When zinc-blende MgSe (F-43m) is calculated with DFT-PBEsol, the average volume per atom is 26.2 Å³ per atom.

When a 2D sheet of Re<sub>2</sub>S<sub>5</sub>SeTa (uniaxial ΔL/L<sub>0</sub> = +2.4% along the in-plane direction orthogonal to a shortest lattice vector) is calculated with DFT-PBEsol (remark: doubtful), the electron work function is 4.76 eV.

When ordered In<sub>0.75</sub>Al<sub>0.25</sub> (P-6m2) is calculated with PET-OMat-S (machine-learned potential), the average volume per atom is 25.7 Å³ per atom.

We ran DFT-r2SCAN on BeF<sub>3</sub>Hg (Pm-3m) and found that its DOS near E<sub>F</sub> (about ±0.2 eV) is 0.349 states/eV per atom.

We ran DFT (LDA) on B1 AlN and found that its average volume per atom is 8.1 Å³ per atom. Measurements on AlN (P63mc) find a volume of 10.43 Å³/atom (diffraction).

We ran DFT-PBE on CMoNNb (P3m1) (uniaxial [0001] strain of +1.5%) and found that its DOS near E<sub>F</sub> (about ±0.2 eV) is 0.358 states/eV per atom and its average Fermi velocity is 3.196 10⁵ m/s.

We ran r²SCAN+D3(BJ) on O<sub>4</sub>Ru (C2/c) (uniaxial [001] strain of -1.6%) and found that its electron effective mass m* is 2.28 mₑ.

When BaCa<sub>2</sub>O<sub>9</sub>Ti<sub>3</sub> (Cmmm) is calculated with DFT-PBE, the electron effective mass m* is 0.58 mₑ.

When fct FePt is calculated with DFT-PBEsol, the polycrystalline P-wave velocity is 4.952 km s⁻¹, the v<sub>t</sub> (polycrystal) is 2.664 km s⁻¹ and the θ<sub>D</sub>^el is 372.7 K. Experimentally, FePt (L1_0, P4/mmm) has a Debye temperature of 340 K (correlated Debye model).

When defect chalcopyrite ZnGa2Te4 (I-4) is calculated with DFT-PBEsol (remark: doubtful), the average high-frequency dielectric constant is 11.09 and the orientationally averaged refractive index in the long-wavelength limit is 3.330.

When CSi<sub>7</sub>Sn<sub>2</sub> (P1) (-1.2% (001) biaxial strain) is calculated with DFT-r2SCAN, the average volume per atom is 19.8 Å³ per atom.

We ran r²SCANh on O<sub>6</sub>TiZr<sub>2</sub> (Immm) and found that its calculated band gap E<sub>g</sub> is 2.95 eV.

We ran DFT-PBEsol on ordered Hf<sub>0.75</sub>Zr<sub>0.25</sub>O<sub>2</sub> (Amm2) (uniaxial [010] strain of -1.6%) (remark: doubtful) and found that its hole eff. mass (directional harmonic avg.) is 1.143 mₑ.

When O<sub>8</sub>SiTi<sub>3</sub> (C2/m) is calculated with DFT-PBEsol, the calculated band gap E<sub>g</sub> is 1.44 eV.

When Mo<sub>2</sub>S<sub>3</sub>Se<sub>3</sub>Ti (P3m1) is calculated with LAK (remark: doubtful: it includes the strain energy of another functional's geometry), the heat of formation is -0.88 eV atom⁻¹.

When Ta2O5 (Pmmn) is calculated with DFT-PBE (remark: doubtful: it includes the strain energy of another functional's geometry), the heat of formation is -2.80 eV atom⁻¹. As measured, Ta2O5 (phase not stated) has a formation enthalpy of -2100 kJ/mol (298 K).

We ran TPSS on rutile-type F<sub>2</sub>V and found that its highest spin magnetic moment among all atomic sites is 2.681 Bohr magnetons.

When ordered In<sub>0.75</sub>Ga<sub>0.25</sub>Se<sub>0.5</sub>S<sub>0.5</sub> (R3m) (+2% (0001) biaxial strain) is calculated with PBE+D3(BJ), the calculated band gap E<sub>g</sub> is 0.36 eV.

We ran DFT-PBE on GdGa2AlO6 (Cm) and found that its highest spin magnetic moment among all atomic sites is 6.761 Bohr magnetons.

We ran HSEsol on MoSTe (P6<sub>3</sub>mc) and found that its calculated lowest direct band-gap energy E<sub>dir</sub> is 1.832 eV.

When In<sub>3</sub>N<sub>4</sub>Ti (Pm-3m) is calculated with DFT-PBE, the DOS near E<sub>F</sub> (about ±0.2 eV) is 0.417 states/eV per atom.

When ZrTiO4 (Cmmm) (+2% uniaxial strain along [100]) is calculated with rigid-ion Morse (force field), the E<sub>strained</sub> − E<sub>unstrained</sub> is 4.491 meV per atom and the uniaxial tensile stress (negative in compression) is 6.102 GPa.

We ran DFT (LDA) on MgSiO3 (R32) and found that its calculated band gap E<sub>g</sub> is 4.74 eV. Measurements on MgSiO3 (enstatite, Pbca) find a band gap of 8.8 eV (300 K, normal-incidence specular reflectance).

We ran SCAN on Se<sub>7</sub>Te<sub>2</sub> (P1) and found that its electron effective mass m* is 0.08 mₑ.

We ran DFT-PBEsol on Be2Zn2STe3 (Cm) and found that its shortest Be nearest-neighbour distance is 2.103 Å and its distance from beryllium to the furthest atom in its first coordination sphere is 2.132 Å.

We ran CHGNet 0.3.0 (machine-learned potential) on ordered Mg<sub>0.25</sub>Cd<sub>0.75</sub>SnO<sub>2</sub> (P3m1) and found that its c<sub>11</sub> is 51.58 GPa, its c<sub>12</sub> is 47.95 GPa, its c<sub>13</sub> is 31.99 GPa, its c<sub>33</sub> is 53.93 GPa and its c<sub>44</sub> is 6.51 GPa.

When Ge3Si (R3m) is calculated with HSE06@PBE, the calculated lowest direct band-gap energy E<sub>dir</sub> is 0.779 eV.

When Co<sub>3</sub>FeSe<sub>8</sub> (R-3) is calculated with PET-OMat-S (machine-learned potential), the c<sub>44</sub> is 76.55 GPa, the ν (Hill average) is 0.239, the polycrystalline P-wave velocity is 5.285 km s⁻¹, the v<sub>t</sub> (polycrystal) is 3.094 km s⁻¹ and the θ<sub>D</sub>^el is 400.8 K.

We ran DFT (LDA) on BN (P6<sub>3</sub>/mmc) (-0.5% (0001) biaxial strain) and found that its E<sub>strained</sub> − E<sub>unstrained</sub> is 1.893 meV per atom and its half-trace of the in-plane stress tensor (compression negative) is -5.897 GPa.

We ran DFT-PBE on perovskite KZnF3 (Pm-3m) (-2.25% uniaxial strain along [001], other dimensions held) and found that its electron effective mass m* is 0.45 mₑ.

We ran PW91 on CuGaSi (F-43m) and found that its DOS near E<sub>F</sub> (about ±0.2 eV) is 0.276 states/eV per atom and its average Fermi velocity is 9.058 10⁵ m/s.

We ran optB88-vdW on SnSi2O6 (C222) (on the lattice of GeSi2O6) and found that its electron effective mass m* is 0.64 mₑ.